{"formula": "sodium molybdenum oxide Na2MoO4", "sg": "#227", "xc": "PET-OMATPES (a learned potential that was trained on r2SCAN), at its own relaxed structure and not DFT's", "formation enthalpy [eV atom⁻¹]": -2.24, "measured": "formation enthalpy -1466 kJ/mol (powder, 298.15 K, solution calorimetry in NaOH solution)"}
{"formula": "La2O6S", "sg": "#15", "xc": "r2SCAN0", "formation enthalpy [eV atom⁻¹]": -3.03}
{"formula": "C14 Mn2Nb", "xc": "MACE-MPA-0 (a learned potential that was trained on PBE), at its own relaxed structure and not DFT's", "formation enthalpy [eV atom⁻¹]": -0.16, "measured": "formation enthalpy -45.2 kJ/mol (at 298 K, by drop calorimetry)"}
{"formula": "tetragonal CsO2", "xc": "DFT (LDA)", "formation enthalpy [eV atom⁻¹]": -1.12, "measured": "formation enthalpy -286.2 kJ/mol (298.15 K, National Bureau of Standards evaluation of measured thermochemical data)"}
{"formula": "intermetallic Fe2MnGa", "sg": "#225", "xc": "rev-vdW-DF2", "formation enthalpy [eV atom⁻¹]": -0.09}
{"formula": "AlCaF6Li (LiCAF)", "xc": "r2SCAN+D4", "formation enthalpy [eV atom⁻¹]": -3.89}
{"formula": "B4K2O7", "sg": "#2", "xc": "revPBE+D3", "formation enthalpy [eV atom⁻¹]": -2.35, "measured": "B4K2O7 (phase not stated): formation enthalpy -796.9 kcal/mol (polycrystal, 298 K, solution calorimetry)"}
{"formula": "γ-AlTi", "xc": "vdW-DF2", "formation enthalpy [eV atom⁻¹]": -0.41, "measured": "formation enthalpy -72.7 kJ/mol, or -0.377 eV per atom"}
{"formula": "trigonal Cl9Cs3Sb2", "sg": "#150", "xc": "r2SCAN+rVV10, corrected for spin-orbit coupling", "formation enthalpy [eV atom⁻¹]": -1.71}
{"formula": "P2Se6Sn2", "sg": "#14", "xc": "rev-vdW-DF2", "formation enthalpy [eV atom⁻¹]": -0.25}
{"formula": "paraelectric CsH2O4P", "xc": "BLYP", "formation enthalpy [eV atom⁻¹]": -1.80, "measured": "formation enthalpy -374 kcal/mol, or -2.027 eV/atom (298 K)"}
{"formula": "rock-salt SeSr", "sg": "#225", "xc": "optB88-vdW", "formation enthalpy [eV atom⁻¹]": -2.21, "measured": "formation enthalpy -92.2 kcal/mol (298 K)"}